vdW-DF2 run on MgW4Ir5 [P4/mmm] (remark: doubtful: it includes the strain energy of another functional's geometry) finished: formation energy from the elements = -0.22 eV/atom
HSE06 run on orthorhombic AuMg₃Pd(110) slab [Cmcm], 9.0 Å film finished: theoretical VBM–CBM gap = 0.00 eV
optB86b-vdW run on orthorhombic NbTa₁₁ [Cmmm] finished: N(E) within ~0.4 eV of EF = 1.348 states/eV per atom
r²SCAN run on Sc2Ga2AlN5 [C2/m], neutral Sc-on-Ga antisite, 30-atom cell finished: theoretical max. energy gap near EF = 1.769 eV, theoretical occupied-unoccupied gap = 1.769 eV
mBEEF run on tetragonal IrMg₄Zn [I4/m] finished: N(E) within ~0.4 eV of EF = 0.419 states/eV per atom
r²SCAN run on KLiCrO4 [I-4], Ta substituting for Cr, 1 in 4 finished: unit-cell edge length a = 5.557 Å, c-axis lattice parameter = 8.173 Å, volumetric strain based on volume per atom = 3.682 %
optB88-vdW run on trigonal Ga₂Ir₂MgSc(112̄0) slab [P3̄m1], 4.3 Å film (remark: doubtful: it includes the strain energy of another functional's geometry) finished: surface energy σ = 1.63 J/m²
PBEsol run on monoclinic BiFO₂Pb(100) slab [P2₁/m], 12.3 Å film finished: surface energy σ = 0.31 J/m²
HSE06 run on trigonal Al₃MnSc₃Si₂ [P31m], tin substitutional on silicon, 1 in 6 (remark: not the ground state; doubtful) finished: substitutional energy = 0.77 eV
r²SCAN+rVV10 run on Sr3SiO [Pnma], (100) surface, 10.6 Å film finished: theoretical VBM–CBM gap = 0.20 eV; vs measured: bulk Sr3SiO (Pnma): band gap 0.84 eV (powder, diffuse reflectance)
r²SCAN+rVV10 run on rhombohedral C₂MgMnO₆ [R3̄], nitrogen substitutional on oxygen, 1 in 18 finished: theoretical max. energy gap near EF = 1.556 eV, theoretical occupied-unoccupied gap = 0.782 eV
PBEsol run on rhombohedral Ba₂PdSe [R3̄m] finished: direction-averaged hole mass mh (harmonic mean) = 0.332 m₀, shear modulus (VRH average) = 17.75 GPa, VRH-averaged elastic modulus E = 45.55 GPa, elastic tensor component C11 = 56.84 GPa, elastic tensor component C12 = 20.30 GPa
PBEsol run on tetragonal RhSnSr [P4/nmm], neutral tin vacancy, 24-atom cell, from the pure elements finished: formation enthalpy = 2.86 eV
r²SCAN run on tetragonal NbPt₉Zr₂ [P4/mmm], neutral niobium on the zirconium site, 24-atom cell finished: N(E) within ~0.4 eV of EF = 0.770 states/eV per atom
r²SCAN+SOC run on monoclinic GeNbPt(010) slab [P2₁/m], 7.8 Å film finished: theoretical VBM–CBM gap = 0.00 eV; vs measured: bulk GeNbPt (Pnma): band gap 0 eV (metallic, no gap)
PBEsol run on Hf₂PtSe₁₀Sn₂, arsenic substitutional on selenium (site 3 of 10) in a sheet, 5% As (remark: doubtful) finished: vacuum work function = 5.42 eV